{"compound": "BiErO3", "space_group": "R3c", "method": "r2SCAN meta-GGA", "electronic permittivity": 4.92, "lowest optical vibration at Γ [cm⁻¹]": 74, "highest vibration at Γ, with the longitudinal shift [cm⁻¹]": 631, "mean frequency of the polar vibrations [cm⁻¹]": 134}
{"compound": "K3SbS4", "space_group": "I-43m", "method": "r2SCAN meta-GGA", "electronic permittivity": 3.68, "lowest optical vibration at Γ [cm⁻¹]": 62, "highest vibration at Γ, with the longitudinal shift [cm⁻¹]": 379, "mean frequency of the polar vibrations [cm⁻¹]": 79}
{"compound": "In2Se3", "space_group": "P-3m1", "method": "HSE06+D3", "electronic permittivity": 8.66, "lowest optical vibration at Γ [cm⁻¹]": -79, "highest vibration at Γ, with the longitudinal shift [cm⁻¹]": 226, "measured": "In2Se3 (phase not stated): electronic permittivity 9.53"}
{"compound": "Li4BH4Cl3", "space_group": "Cc", "method": "r2SCAN meta-GGA", "electronic permittivity": 2.43, "lowest optical vibration at Γ [cm⁻¹]": 55, "highest vibration at Γ, with the longitudinal shift [cm⁻¹]": 2484}
{"compound": "KNbB2O6", "space_group": "Cc", "method": "r2SCAN meta-GGA", "electronic permittivity": 3.26}
{"compound": "alpha-Na3PO4", "space_group": "P-42_1c", "method": "r2SCAN meta-GGA", "electronic permittivity": 2.28, "lowest optical vibration [cm⁻¹]": 38, "highest vibration at Γ, with the longitudinal shift [cm⁻¹]": 1112, "polar coupling factor 1/ε∞ − 1/ε0": 0.293}
{"compound": "Hg3S2C2N2", "space_group": "C2/m", "method": "r2SCAN meta-GGA", "electronic permittivity": 6.22}
{"compound": "ZrHfBa2O6", "space_group": "P4/mmm", "method": "r2SCAN meta-GGA", "electronic permittivity": 4.41, "lowest optical vibration at Γ [cm⁻¹]": 85, "highest vibration at Γ, with the longitudinal shift [cm⁻¹]": 727, "mean frequency of the polar vibrations [cm⁻¹]": 139}
{"compound": "WRb2S4", "space_group": "Pnma", "method": "r2SCAN meta-GGA", "electronic permittivity": 3.93}
{"compound": "defect chalcopyrite CdGa2Te4", "space_group": "I-4", "method": "r2SCAN meta-GGA", "electronic permittivity": 8.71}
{"compound": "AlNaS2", "space_group": "I4/mcm", "method": "r2SCAN meta-GGA", "electronic permittivity": 4.25, "lowest optical vibration [cm⁻¹]": 72, "highest vibration at Γ, with the longitudinal shift [cm⁻¹]": 506, "frequency of Na in step with its own copies [cm⁻¹]": 123}
{"compound": "HfLuO3F", "space_group": "P2_1", "method": "r2SCAN meta-GGA", "electronic permittivity": 3.88, "lowest optical vibration at Γ [cm⁻¹]": 101, "highest vibration at Γ, with the longitudinal shift [cm⁻¹]": 745, "mean frequency of the polar vibrations [cm⁻¹]": 224}
{"compound": "VCu2RbS4", "space_group": "Ama2", "method": "r2SCAN meta-GGA", "electronic permittivity": 5.66}
{"compound": "Zr4Li6S11", "space_group": "C2/m", "method": "r2SCAN meta-GGA", "electronic permittivity": 6.78, "lowest optical vibration at Γ [cm⁻¹]": 41, "highest vibration at Γ, with the longitudinal shift [cm⁻¹]": 392, "mean frequency of the polar vibrations [cm⁻¹]": 127}
{"compound": "NaMo2P4H", "space_group": "P21/m", "method": "r2SCAN meta-GGA", "electronic permittivity": 16.93}
{"compound": "SrGeP2Se6", "space_group": "P2_1", "method": "r2SCAN meta-GGA", "electronic permittivity": 6.90}
{"compound": "PbZrS3", "space_group": "Pnma", "method": "r2SCAN meta-GGA", "electronic permittivity": 10.77, "lowest optical vibration at Γ [cm⁻¹]": 30, "highest vibration at Γ, with the longitudinal shift [cm⁻¹]": 399, "mean frequency of the polar vibrations [cm⁻¹]": 85}
{"compound": "In2Ca3N4", "space_group": "Pnnm", "method": "r2SCAN meta-GGA", "electronic permittivity": 6.67, "lowest optical vibration at Γ [cm⁻¹]": 50, "highest vibration at Γ, with the longitudinal shift [cm⁻¹]": 585, "mean frequency of the polar vibrations [cm⁻¹]": 67}
{"compound": "KLi3N4O12", "space_group": "R32", "method": "r2SCAN meta-GGA", "electronic permittivity": 2.39, "lowest optical vibration [cm⁻¹]": -33, "highest vibration at Γ, with the longitudinal shift [cm⁻¹]": 1510}
{"compound": "KNO2", "space_group": "Imm2", "method": "r2SCAN meta-GGA", "electronic permittivity": 2.02, "lowest optical vibration at Γ [cm⁻¹]": 94, "highest vibration at Γ, with the longitudinal shift [cm⁻¹]": 1360}
{"compound": "BN", "space_group": "Immm", "method": "r2SCAN meta-GGA", "electronic permittivity": 4.34, "measured": "BN (phase not stated): electronic permittivity 4.5"}
{"compound": "KB2F7", "space_group": "C2", "method": "r2SCAN meta-GGA", "electronic permittivity": 1.70, "lowest optical vibration at Γ [cm⁻¹]": 49, "highest vibration at Γ, with the longitudinal shift [cm⁻¹]": 1303}
{"compound": "rock-salt LiF", "method": "r2SCAN meta-GGA", "electronic permittivity": 1.99, "lowest optical vibration [cm⁻¹]": 319, "highest vibration at Γ, with the longitudinal shift [cm⁻¹]": 659, "polar coupling factor 1/ε∞ − 1/ε0": 0.384, "measured": "electronic permittivity 1.92"}
{"compound": "Bi2PdCs2", "space_group": "Cmcm", "method": "r2SCAN meta-GGA", "electronic permittivity": 9.05}
{"compound": "Na3Sn2Cl7", "space_group": "P1", "method": "r2SCAN meta-GGA", "electronic permittivity": 3.15}
{"compound": "BiLiF6", "space_group": "R-3", "method": "r2SCAN meta-GGA", "electronic permittivity": 2.33, "lowest optical vibration at Γ [cm⁻¹]": 113, "highest vibration at Γ, with the longitudinal shift [cm⁻¹]": 598}
{"compound": "RaLiBr3", "space_group": "R-3c", "method": "r2SCAN meta-GGA", "electronic permittivity": 3.49}
{"compound": "Rb2WO4", "space_group": "C2/m", "method": "r2SCAN meta-GGA", "electronic permittivity": 2.54, "lowest optical vibration at Γ [cm⁻¹]": 38, "highest vibration at Γ, with the longitudinal shift [cm⁻¹]": 938, "mean frequency of the polar vibrations [cm⁻¹]": 79}
{"compound": "NbO2Cl", "space_group": "Pnma", "method": "PBE+D3", "electronic permittivity": 4.23, "lowest optical vibration at Γ [cm⁻¹]": 18, "highest vibration at Γ, with the longitudinal shift [cm⁻¹]": 917, "total width of the hyperbolic ranges [cm⁻¹]": 585, "lowest polar vibration [cm⁻¹]": 129}
{"compound": "AlGa2Sb3", "space_group": "Imm2", "method": "r2SCAN meta-GGA", "electronic permittivity": 13.29, "lowest optical vibration at Γ [cm⁻¹]": 61, "highest vibration at Γ, with the longitudinal shift [cm⁻¹]": 322, "polar coupling factor 1/ε∞ − 1/ε0": 0.0065}
{"compound": "BiCs3Cl6", "space_group": "Fm-3m", "method": "r2SCAN meta-GGA", "electronic permittivity": 2.67}
{"compound": "SrLiN", "space_group": "P4/nmm", "method": "r2SCAN meta-GGA", "electronic permittivity": 6.32}